When potassium magnesium trifluoride fluoroperovskite is calculated with HSE06, the calculated largest energy gap near the Fermi level is 9.182 eV and the calculated HOMO-LUMO energy gap ΔEHL is 9.182 eV. Experimentally, undoped AlP (F-43m) has a band gap of 2.45 eV (300 K, indirect). When a neutral v(P) center in zincblende aluminium phosphide (54-atom simulation cell) is calculated with PBE (remark: doubtful: the moment doesn't fit the electron count, so bands are partly filled on this k-mesh), the calculated largest energy gap near the Fermi level is 1.129 eV and the calculated HOMO-LUMO energy gap ΔEHL is 0.000 eV. We ran WC on a neutral Ga-on-In antisite in InGa2AlO6 in R3 (40-atom cell) and found that its calculated largest energy gap near the Fermi level is 2.527 eV and its calculated HOMO-LUMO energy gap ΔEHL is 2.527 eV. As measured, MoS1.5Se0.5 (alloy, P63/mmc) has an optical gap of 1.79 eV (1 layer, photoluminescence). When a neutral v(S) center (site 2 of 3) in ordered MoS1.5Se0.5 in Pmn21 (24-atom simulation cell) is calculated with GFN1-xTB (tight binding) (remark: doubtful: it relaxed to a cell whose proportions differ from the given one's by over 8%), the calculated largest energy gap near the Fermi level is 0.398 eV and the calculated HOMO-LUMO energy gap ΔEHL is 0.398 eV.